{"formula": "AlBAsSb(11-20) slab", "sg": "R3m", "case": "film thickness 7.8 Å", "xc": "WC", "E_vac − E_CBM [eV]": 4.3}
{"formula": "Mg3SbBi", "sg": "P3m1", "case": "neutral Bi interstitial, under -0.8% of biaxial strain in the (0001) plane, 45-atom cell, from the pure elements", "xc": "MACE-MPA-0 (machine-learned potential)", "defect formation enthalpy ΔHf [eV]": 1.9}
{"formula": "NiCoFe(001) slab", "sg": "P2/m", "case": "film thickness 6.1 Å", "xc": "EAM (force field)", "surface energy σ [J/m^2]": 1.6}
{"formula": "wurtzite GaSb", "sg": "P63mc", "case": "(11-20) surface, 8.6 Å film", "xc": "PBEsol+D3", "remark": "doubtful: it includes the strain energy of another functional's geometry", "surface energy σ [J/m^2]": 0.7}
{"formula": "wurtzite MgTe", "sg": "P63mc", "case": "In substitutional on Mg, sublattice concentration 1/18", "xc": "hybrid DFT (HSE06)", "remark": "doubtful", "cell spin magnetic moment [Bohr magnetons]": 1}
{"formula": "Cu3Au(11-20) slab", "sg": "R-3m", "case": "film thickness 5.4 Å", "xc": "DFT-PBE", "remark": "doubtful: it includes the strain energy of another functional's geometry", "surface energy σ [J/m^2]": 1.5}
{"formula": "LiNbO3-type SnZnO3", "sg": "R3c", "xc": "DFT-PBEsol", "unit cell dimension a [Å]": 5.286, "unit-cell edge length c [Å]": 14.02, "measured": "a = 5.262, c = 14.003 Å (powder)"}
{"formula": "Mo2WS6", "sg": "Cm", "case": "2D slab, 1-layer", "xc": "optB88-vdW", "E_vac − E_CBM [eV]": 4.4}
{"formula": "ordered ZrS0.5Se1.5", "sg": "Cm", "xc": "r2SCAN+D3(BJ)", "volume per atom [Å3/atom]": 25}
{"formula": "VTiP4O14", "sg": "P1", "xc": "DFT (r2SCAN)", "enthalpy of formation [eV atom⁻¹]": -2.6}
{"formula": "ZrHf5", "sg": "P-6m2", "case": "Ta substitutional on Hf (site 2 of 3), sublattice concentration 1/20", "xc": "DFT-PBE", "remark": "doubtful: it includes the strain energy of another functional's geometry", "substitution energy E_sub [eV]": 0.5}
{"formula": "AgSbBr4", "sg": "P2/m", "case": "sheet, 2 layers", "xc": "PBE+D3(BJ)", "E_vac − E_CBM [eV]": 4.6}
{"formula": "CoNiCu", "sg": "Imm2", "case": "(010) surface, 5.4 Å film", "xc": "DFT-PBE", "surface energy σ [J/m^2]": 2.1}
{"formula": "2H-ZnS(11-20) slab", "case": "film thickness 7.7 Å", "xc": "DFT-PBE", "average nearest-neighbor distance [Å]": 2.294, "extent of the slab's atomic coordinates along the surface normal [Å]": 6.025, "shortest interatomic distance d_min [Å]": 2.266}
{"formula": "Nb2ZrHfO8", "sg": "P422", "xc": "DFT-PBE", "calculated E_gap [eV]": 0.0}
{"formula": "Mn3Fe", "sg": "Pm-3m", "xc": "DFT (LDA)", "remark": "doubtful", "ΔE_mix vs. Fm-3m Fe and Fm-3m Mn [meV/atom]": -24.65}
{"formula": "Sc3InGa2N6", "sg": "P3m1", "case": "neutral Ga vacancy (site 1 of 2), 48-atom cell", "xc": "DFT (r2SCAN)", "average nearest-neighbor outward relaxation at the defect site [Å]": 0.127, "greatest distance moved by any host atom [Å]": 0.161}
{"formula": "BN", "case": "sheet", "xc": "DFT-PBEsol", "unit cell dimension a [Å]": 2.505, "average nearest-neighbor distance [Å]": 1.446, "vertical height h between the lowest and highest atoms [Å]": 0.000, "mean B–neighbor distance (3 nearest neighbors) [Å]": 1.446}
{"formula": "SnMg2Br6", "sg": "C2/m", "xc": "revPBE+D3(BJ)", "calculated smallest direct gap [eV]": 3.177}
{"formula": "antiperovskite Sr3SnO", "sg": "Pm-3m", "case": "P substituting for Sn, 1 in 7", "xc": "DFT-PBEsol", "unit cell dimension a [Å]": 5.068, "mean dopant-site bond length (CN = 12) [Å]": 3.566, "change in cell volume per atom [%]": -1.414}
{"formula": "Ge5SiP6", "sg": "Cm", "case": "2D slab, 2 ML", "xc": "PBE+D3(BJ)", "E_vac − E_VBM [eV]": 5.0}
{"formula": "TiMoP2", "sg": "Imm2", "case": "(010) surface, 8.3 Å film", "xc": "DFT-PBE", "E_vac − EF [eV]": 4.6}
{"formula": "ordered TaAs0.5P0.5", "sg": "Imm2", "case": "Ge substitutional on P, sublattice concentration 1/9", "xc": "DFT (r2SCAN)", "remark": "doubtful: the average over energy may be far from the value at the Fermi level itself, and can even change the other way", "density of states N(E) averaged over approximately EF ± 0.4 eV [states/eV per atom]": 0.198}
{"formula": "ordered Ga0.25Sc0.75N", "sg": "P4/mmm", "xc": "WC", "calculated energy separation between the highest filled and lowest empty states [eV]": 0.184}
{"formula": "L10 FeNi(110) slab", "sg": "P4/mmm", "case": "film thickness 7.0 Å", "xc": "EAM (force field)", "surface energy σ [J/m^2]": 1.9}
{"formula": "Sn2KAsBr2(11-20) slab", "sg": "P-6m2", "case": "film thickness 8.3 Å", "xc": "BLYP", "E_vac − E_VBM [eV]": 3.8}
{"formula": "ordered Hf0.5Zr0.5O2", "sg": "Pc", "xc": "DFT-PBEsol", "enthalpy of formation [eV atom⁻¹]": -3.6}
{"formula": "SnSTe", "sg": "P3m1", "case": "2D slab, 4 ML", "xc": "r2SCAN+rVV10", "density of states N(E) averaged over approximately EF ± 0.2 eV [states/eV per atom]": 0.243}
{"formula": "SnSiS2Te2", "sg": "Pm", "case": "2D slab, 3 ML", "xc": "DFT (LDA)", "density of states N(E) averaged over approximately EF ± 0.2 eV [states/eV per atom]": 0.399}
{"formula": "tetragonal ZrO2(100) slab", "case": "film thickness 3.6 Å", "xc": "DFT-PBEsol", "remark": "doubtful: it includes the strain energy of another functional's geometry", "surface energy σ [J/m^2]": 0.9, "measured": "ZrO2 (tetragonal, P42/nmc): mean surface energy = 0.9 J/m² (powder, nanostructure, surface enthalpy, nanocrystalline, area from XRD crystallite size, oxide melt solution calorimetry)"}
{"formula": "AlGa2AsSb2(11-20) slab", "sg": "P3m1", "case": "film thickness 8.6 Å", "xc": "vdW-DF-cx", "remark": "doubtful: it includes the strain energy of another functional's geometry", "surface energy σ [J/m^2]": 0.6}
{"formula": "Na2Au2TeSe", "sg": "P4mm", "xc": "DFT-PBE", "volume per atom [Å3/atom]": 24}